DFT results

crystal, space group, system, functional, remark, volume [Å^3/atom], expt.
BiGa3SeTe5, Cm, -, rVV10, -, 31.8, -
WTaN2, P31m, -, SevenNet-0 (machine-learned potential), doubtful: it relaxed to a cell whose proportions differ from the given one's by over 8%, 11.2, -
TiSn3S6Te2, P3m1, -, HSE06+D3(BJ), -, 22.7, -
FeMn4, I4/m, at 4 GPa, MEAM (force field), -, 12.0, -
W3TaTi2, P3m1, -, DFT (PBEsol), -, 16.0, -
ordered Hf0.5Zr0.5H2, P4/mmm, -, OFR2, -, 8.7, -
InGaNAs, Pmc21, -, DFT (r2SCAN), -, 18.7, -
ordered Ga1.5Al1.5PBi2, P3m1, -, optPBE-vdW, -, 29.1, -
PdKRbH2, I4mm, -, DFT (r2SCAN), -, 22.3, -
ordered GaP0.5As0.25Sb0.25, I-42m, -, DFT (r2SCAN), -, 22.8, -
IrBa2H5, I4mm, -, HSE12s, -, 16.2, -
Li4CuAsBrCl, Imm2, -, r²SCAN+D3(BJ), -, 21.3, -
tetragonal potassium azide, -, under uniaxial strain of -1% in the [100] direction, PET-OMAD-S (machine-learned potential), -, 16.1, unstrained KN3 (I4/mcm): volume 16.62 Å³/atom (diffraction)
ordered HfSi0.5Ge0.5O4, I-4m2, -, DFT (LDA), -, 10.9, -
NiAg2Sn2, P-6m2, -, PET-OMat-S (machine-learned potential), -, 19.6, -
fluorite calcium difluoride, -, under uniaxial strain of +1.5% in the [110] direction, DFT (PBEsol), -, 13.3, unstrained CaF2 (Fm-3m): volume 13.59 Å³/atom (diffraction)
RuHf2, P4/mmm, -, DFT (PBEsol), -, 18.1, -
AsPTe3, P2/m, -, r²SCAN+D3(BJ), -, 27.1, -
ordered Mg0.5Cd0.25Zn0.25O, P-42m, -, DFT (r2SCAN), -, 12.8, -
LaTaO4, C2/c, -, DFT (PBEsol), -, 13.5, LaTaO4 (Cmc21): volume 13.72 Å³/atom (diffraction)
lanthanum orthoniobate, I41/amd, -, PET-OMAD-S+D3(BJ) (machine-learned potential), -, 16.4, LaNbO4 (C2/c): volume 13.85 Å³/atom (diffraction)
ZnInY4, P4/mmm, -, DFT (LDA), -, 25.4, -
PtRuO4, Cmmm, ε_biax = +1.2% in the (001) plane, DFT (r2SCAN), -, 10.8, -
CoZn3N, P4/mmm, -, MACE-MPA-0 (machine-learned potential), -, 13.1, -
HfSeH2, R-3m, -, HSE06+D3(BJ), -, 12.1, -
BiLiOSe, P4/nmm, ε_biax = -1.5% in the (001) plane, AM05+SOC, -, 17.3, -
VTa5N6, P-6, -, N12, -, 10.8, -
FeKO6Cl, P312, -, MACE-MPA-0 (machine-learned potential), -, 15.1, -
SnAg4Sb, P4mm, -, PET-MAD-S 1.6 (machine-learned potential), -, 20.8, -
vanadium diboride, P63/mmc, -, SevenNet-l3i5 (machine-learned potential), -, 8.4, VB2 (P6/mmm): volume 7.82 Å³/atom (diffraction)
SnPb2S3, Immm, -, PET-MAD-S 1.6 (machine-learned potential), -, 26.1, -
SnSrS2, P4/mmm, -, PET-OMAD-S (machine-learned potential), -, 25.2, -